First-principles data

compound	symmetry	case	observed	theory	theoretical VBM–CBM gap [eV]
Sn3S5Se	P3m1	-	-	LDA	0.6
Cd3ZnS2Se2	R3m	-3% equibiaxial strain in (11-20)	-	GGA-PBEsol	0.5
Tl4Ga4S3Se5	P3m1	+1% equibiaxial strain in (0001)	-	GGA-PBE	0.0
Hf2Zr3N5	I4/mmm	-	-	LDA	0.0
ZnSe	P63mc	keeping the ZnS lattice	unstrained ZnSe (wurtzite, P63mc): band gap = 2.8 eV (0 K, direct)	HSE06@PBE	3.2
Hf2TiS5Se	-	sheet	-	HSE	1.2
ZrSSe	-	sheet, +1% in-plane biaxial strain	-	HSE	1.5
In4AsPSb2	Pm	+2% [100] uniaxial strain, lateral dimensions fixed	-	revPBE+D3	0.0
CaMgF4	Cmmm	+1.2% uniaxial strain along [100]	-	GW (G0W0 from PBE)	10.5
GaAlO3	R-3	-	GaAlO3 (alloy, R-3c): band gap = 6.45 eV (film, XPS energy-loss onset)	GGA-PBEsol	4.1
MgAl2SnO6	R32	at 4 GPa	-	HSE06@PBE	3.4
O3-NaCoO2	R-3m	+0.8% uniaxial strain along [1-100]	-	HSE	4.0